First-principles data

According to hybrid DFT (HSE06), orthorhombic lead tantalum niobium oxide (Pb<sub>2</sub>TaNbO<sub>7</sub>) in Amm2, No. 38 has a computed minimum direct band gap of 3.461 eV. At the hybrid DFT (HSE06) level, trigonal hafnium titanium tin sulfide (HfTi<sub>2</sub>SnS<sub>8</sub>) in P3m1, No. 156 shows a computed minimum direct band gap of 1.400 eV. At the sX-LDA level, C26H8F4N4S2 in P21/c (at 1 GPa) shows a computed minimum direct band gap of 0.484 eV. According to DFT (r2SCAN), tetragonal magnesium mercury zinc telluride (MgHg<sub>2</sub>ZnTe<sub>4</sub>) in P-4m2, No. 115 (constrained to the CdHg<sub>2</sub>ZnTe<sub>4</sub> lattice) has a computed minimum direct band gap of 0.705 eV. According to hybrid DFT (HSE06), orthorhombic BaAg<sub>2</sub>SiO<sub>3</sub>Se in Cmm2, No. 35 (under biaxial strain of +2% in the (100) plane, other dimensions fixed) has a computed minimum direct band gap of 1.519 eV, a m<sub>h</sub>* (harmonic average over directions) of 1.105 m₀, a strain-induced change in total energy of 4.684 meV atom⁻¹ and an average of the two in-plane principal stresses (tension taken as positive) of 1.923 GPa. At the hybrid DFT (HSE06) level, orthorhombic lanthanum yttrium oxide in Imma, No. 74 (-2% isotropic strain within the (100) plane) shows a computed minimum direct band gap of 5.461 eV, a m<sub>h</sub>* (harmonic average over directions) of 1.179 m₀, a strain-induced change in total energy of 11.56 meV atom⁻¹ and an average of the two in-plane principal stresses (tension taken as positive) of -5.971 GPa. At the hybrid DFT (HSE06) level, Ge2SiN4 in I-42d (-2% uniaxial strain along [001]) shows a computed minimum direct band gap of 4.439 eV, a median of the energy distribution of optical transitions of 10.79 eV, a strain-induced change in total energy of 2.950 meV atom⁻¹ and an applied uniaxial stress (σ > 0 for tension) of -4.335 GPa. At the HSE12s level, monoclinic As<sub>4</sub>Se<sub>5</sub> in P2<sub>1</sub>/m, No. 11 (constrained to the As<sub>4</sub>S<sub>5</sub> lattice) shows a computed minimum direct band gap of 2.153 eV. At the r2SCAN+rVV10 level, B2S3 in P3121 shows a computed minimum direct band gap of 2.496 eV. At the DFT-LDA level, Te2Se in R3m (at 1.5 GPa) (remark: doubtful: the gap is so narrow that the bands may be crossed or inverted) shows a computed minimum direct band gap of 0.559 eV. According to CAM-B3LYP, CuBGe4N4 in P-43m has a computed minimum direct band gap of 4.544 eV. According to mBJ, monoclinic strontium lanthanum niobium oxide (Sr<sub>2</sub>LaNbO<sub>6</sub>) in C2/m, No. 12 has a computed minimum direct band gap of 4.443 eV. According to evGW0@r2SCAN, Rb3ClBr2 in P-3m1 has a computed minimum direct band gap of 7.594 eV. According to evGW@r2SCAN, GaAlBAs3 in Cm has a computed minimum direct band gap of 1.893 eV. According to MS2, CSi5 in R32 (-1% biaxial strain in the (0001) plane) has a computed minimum direct band gap of 1.142 eV. According to hybrid DFT (HSE06), KNa2AsO4 in I222 (on the lattice of KAg2AsO4) has a computed minimum direct band gap of 5.495 eV. At the HSE06+D3(BJ) level, triclinic C<sub>8</sub>H<sub>6</sub>I<sub>4</sub> in P-1, No. 2 (at a pressure of 3 GPa) shows a computed minimum direct band gap of 3.292 eV and a m<sub>h</sub>* (harmonic average over directions) of 0.786 m₀. According to optB88-vdW, triclinic C<sub>4</sub>H<sub>12</sub>F<sub>4</sub>O<sub>2</sub>S<sub>2</sub>Ge<sub>2</sub> in P-1, No. 2 (at a pressure of 4.5 GPa) has a computed minimum direct band gap of 4.060 eV. According to HISS, monoclinic C<sub>2</sub>H<sub>5</sub>N<sub>3</sub>O<sub>3</sub> in Cc, No. 9 has a computed minimum direct band gap of 5.515 eV. According to v2-sregTM, monoclinic ScAl<sub>3</sub>BN<sub>5</sub> in Cm, No. 8 (constrained to the GaAl<sub>3</sub>BN<sub>5</sub> lattice) has a computed minimum direct band gap of 2.641 eV. According to TPSSh, rhombohedral barium calcium bismuth bromide (BaCaBiBr) in R-3m, No. 166 has a computed minimum direct band gap of 2.505 eV. At the hybrid DFT (HSE06) level, orthorhombic KCu<sub>2</sub>PSe<sub>4</sub> in I222, No. 23 shows a computed minimum direct band gap of 1.695 eV and a m<sub>h</sub>* (harmonic average over directions) of 0.589 m₀. Experimentally, unstrained HfO2 (monoclinic, P21/c) has a smallest direct gap of 5.61 eV (powder, 300 K, diffuse reflectance). At the r2SCAN0 level, HfO2 in P42/nmc (+1.5% shear strain between [001] and [110]) shows a computed minimum direct band gap of 7.578 eV. At the r2SCAN+D3(BJ) level, monoclinic potassium pentaselenide in C2/m, No. 12 shows a computed minimum direct band gap of 1.397 eV. At the vdW-DF-cx level, Cu2BiScSe4 in Amm2 shows a computed minimum direct band gap of 0.422 eV. At the DFT (r2SCAN) level, monoclinic Be<sub>4</sub>Mg<sub>2</sub>SeTe<sub>5</sub> in Cm, No. 8 shows a computed minimum direct band gap of 2.634 eV. At the rev-vdW-DF2 level, rhombohedral potassium hexabromopalladate(IV) in R-3, No. 148 shows a computed minimum direct band gap of 0.592 eV. According to B3LYP, CuAlF4 in P-43m (at 4 GPa) has a computed minimum direct band gap of 2.694 eV. At the TASK level, Cd6BeS3Te4 in R3m (at 2 GPa) shows a computed minimum direct band gap of 1.396 eV. At the r2SCANh+SOC level, trigonal calcium tin sulfide (CaSn<sub>2</sub>S<sub>3</sub>) in P-3m1, No. 164 (at a pressure of 3 GPa) shows a computed minimum direct band gap of 0.851 eV and a median of the energy distribution of optical transitions of 3.976 eV. At the MN12-SX level, SrAg2S2 in I41/amd (+1.5% uniaxial strain along [100]) shows a computed minimum direct band gap of 3.168 eV. At the hybrid DFT (HSE06) level, orthorhombic perovskite yttrium scandate shows a computed minimum direct band gap of 6.309 eV and a median of the energy distribution of optical transitions of 10.26 eV.